Simulation summary

compound & space group & system & experiment & theory & remark & result \\
\hline
double perovskite Ba2NiMoO6 & - & pressurized to 4.5 GPa & Ba2NiMoO6 (Fm-3m) at ambient pressure: ordered moment = 2.04 μB (for Ni, neutron powder diffraction) & LAK & - & highest spin moment of any atom 1.694 μ_B \\
cubic SrCo3Sn4O12 & Im-3 & - & - & PBE+U & - & highest spin moment of any atom 2.700 μ_B \\
orthorhombic BaNi2Nb2O9 & Cmc2_1 & - & - & PBE+U & - & highest spin moment of any atom 1.560 μ_B \\
PbNiCl4 & C2/m & - & - & GGA-PBE & - & highest spin moment of any atom 1.476 μ_B \\
cubic double perovskite Sr2CrMoO6 & - & - & - & r²SCAN & doubtful: differences from other cells or methods may come from unequal k-meshes, smearings or other settings & highest spin moment of any atom 2.189 μ_B \\
Li2NiV3O10 & Pm & - & - & r²SCAN & - & highest spin moment of any atom 1.860 μ_B \\
hexagonal BaMnS3 & P6_3/mmc & FM state & - & GGA-PBE & - & highest spin moment of any atom 2.797 μ_B \\
RuBiO3 & Pm-3m & - & - & HSE & - & highest spin moment of any atom 0.723 μ_B \\
cubic molybdenum dioxide (MoO2) & Fm-3m & - & - & GGA-PBEsol & - & highest spin moment of any atom 1.409 μ_B \\
orthorhombic Sc5Cr2In4 & Pbam & - & - & GGA-PBE & - & highest spin moment of any atom 2.870 μ_B \\
Co & Fm-3m & - & Debye temperature = 410 K (cubic); Co (cubic close-packed (fcc), nanocrystalline, Fm-3m): ordered moment = 1.8 μB (film, 21.6 nm, for Co, 300 K, SQUID magnetometry); Co (hcp, P63/mmc): transverse speed of sound = 3037 m/s, or 3.037 km/s (polycrystal) & GGA-PBEsol & - & highest spin moment of any atom 1.612 μ_B; transverse elastic wave velocity in the polycrystal 3.473 km/s; Debye temperature from elastic constants 529.0 K \\
Fe2AsI & - & atomically thin sheet, uniaxially strained in-plane by -0.5%, normal to a shortest lattice vector & - & HSE & - & highest spin moment of any atom 3.219 μ_B \\
Sr3RuFeO7 & I4mm & - & - & r²SCAN & - & highest spin moment of any atom 3.870 μ_B \\
cubic perovskite potassium nickel trifluoride & - & - & ordered moment = 2.2 μB (cubic, for Ni, 4.2 K) & PBEsol+U & not the ground state & highest spin moment of any atom 1.799 μ_B \\
rhombohedral TiCrO3 & R32 & under biaxial strain of +1% in the (0001) plane & - & GGA-PBE & - & highest spin moment of any atom 2.131 μ_B; elastic strain energy 1.695 meV per atom; avg. in-plane stress (+ = tension) 2.843 GPa \\
lithium niobate-type TiFeO3 & - & +2.4% [0001] uniaxial strain & unstrained TiFeO3 (R-3): ordered moment = 4 μB (for Fe, approximate, neutron diffraction) & rVV10+U & - & highest spin moment of any atom 3.755 μ_B \\